LiTbP4O12 (C2/c): theory against experiment

### Volume
| source | value | notes |
|---|---|---|
| r2SCAN | 12.3 Å³/atom | calculated |
| measured | 12.45 Å³/atom | 293 K, diffraction |